DFT results

Crystal  Space group  System  Functional  Remark  Result  measured
MoGd3O6  #148  -  PET-OMat-S (machine-learned potential)  -  incompressibility 136 GPa  -
GaCoBa2  #160  cell parameters taken from Ba2PtGa  hybrid DFT (HSE06)  -  density of states within about 0.2 eV of the Fermi energy 0.795 states/eV per atom  -
BiIn2LiI6  #146  -  HISS  -  calculated band-gap energy 2.39 eV  -
CdAgCuGeTe4  #82  -  DFT (PBEsol)  -  heat of formation -0.12 eV/atom  -
AgCu6In  P-6m2  -  DFT (PBEsol)  -  density of states within about 0.2 eV of the Fermi energy 0.243 states/eV per atom; shear modulus (VRH average) 46.15 GPa; Young's modulus (Voigt–Reuss–Hill average) 124.8 GPa; c11 200.4 GPa; c12 123.8 GPa; c13 90.61 GPa  -
Sb2Te3  #11  -  DFT (PBEsol)  without LO-TO splitting  highest phonon wavenumber at q = 0 (without LO–TO splitting) 169 cm⁻¹  Sb2Te3 (rhombohedral): highest zone-centre phonon 165 cm⁻¹ (A1g mode)
Ni2ZrSi2  #139  biaxially strained by -2.25% in the (110) plane, cell otherwise fixed  DFT (PBEsol)  -  density of states within about 0.2 eV of the Fermi energy 0.562 states/eV per atom; strain energy Es 19.96 meV/atom; average of the two in-plane principal stresses (tension taken as positive) -11.24 GPa  -
Al3BaSi  #107  cell parameters taken from BaGa3Si  DFT (PBEsol)  -  density of states within about 0.2 eV of the Fermi energy 0.277 states/eV per atom; direction-averaged Drude plasma frequency 4.423 eV; bare in-plane plasma frequency ωp,ab 5.099 eV; ħω_p,c 2.589 eV; ρ0λ averaged over transport directions 20.54 10⁻¹⁶ Ω m²; ρλ perpendicular to the c-axis 16.10 10⁻¹⁶ Ω m²  -
Ta2ZnAl  Amm2  +2% biaxial strain in the (001) plane  rev-vdW-DF2  -  density of states within about 0.2 eV of the Fermi energy 0.484 states/eV per atom; mean magnitude of the group velocity on the Fermi surface 3.814 10⁵ m/s  -
LiIrTe2  R-3m  -  BEEF-vdW  doubtful: the result may have an error that comes from the set-up or the analysis  frequency of the lowest Γ-point optical mode (negative values denote imaginary frequencies) -193.4 cm⁻¹  -
Au4NaRbP2  #82  -  DFT (PBEsol)  -  hole effective mass mh* harmonically averaged over directions 0.167 m0  -
Co2N  Pnnm  -  rev-vdW-DF2  doubtful: the result may have an error that comes from the set-up or the analysis  frequency of the lowest Γ-point optical mode (negative values denote imaginary frequencies) 64.59 cm⁻¹  -
SnZnPAs  #160  -  PET-OMAD-S (machine-learned potential)  -  c44 22.47 GPa; Poisson's ratio νH in the Hill approximation 0.283; polycrystalline P-wave velocity 4.414 km s⁻¹; shear sound speed (polycrystalline) 2.429 km s⁻¹; ΘD (elastic) 281.2 K  -
CsRbThBaS4  P2/m  -  hybrid DFT (HSE06)  -  density 4.492 g cm⁻³; average nearest-neighbour interatomic distance 3.011 Å; unit-cell edge length a 7.778 Å; b-axis lattice constant 4.360 Å; c-axis length 8.180 Å; angle β between the conventional lattice vectors a and c 107.4 degrees  -
SnCuMg  #216  -  AM05+SOC  -  mean atomic volume 19.5 Å³ per atom  volume 20.09 Å³/atom (diffraction)
half-Heusler PtTiGe  -  at a pressure of 3 GPa  PET-OMat-S (machine-learned potential)  -  orientation-averaged phonon thermal conductivity at room temperature 23.99 W m-1 K-1; isotropic average of the lattice thermal conductivity tensor at room temperature in the absence of isotopic disorder 24.74 W m-1 K-1  -
Zn2MgTe3  #31  -  DFT (PBEsol)  -  heat of formation -0.53 eV/atom  -
LuScTe2BrCl  Pmm2  -1.5% biaxial strain in the (001) plane  rVV10  -  frequency of the lowest Γ-point optical mode (negative values denote imaginary frequencies) 43.80 cm⁻¹  -
B2 LaIn  -  -  WC  -  density of states within about 0.2 eV of the Fermi energy 0.602 states/eV per atom; mean magnitude of the group velocity on the Fermi surface 3.295 10⁵ m/s  -
FeBa2O3  #71  -  hybrid DFT (HSE06)  doubtful  incompressibility 88 GPa  -
ZrMg2GeN4  #31  -  DFT-LDA  -  electron band mass 1.07 m0  -
Zn2Li2Na2Se3S  #8  -  GW (G0W0 from PBE)  -  calculated band-gap energy 2.54 eV  -
CuLiHf4  #65  -  hybrid DFT (HSE06)  -  heat of formation 0.01 eV/atom  -
Ru3IrSr8  #221  -  DFT (PBEsol)  -  shear sound speed (polycrystalline) 1.702 km s⁻¹; ΘD (elastic) 182.2 K  -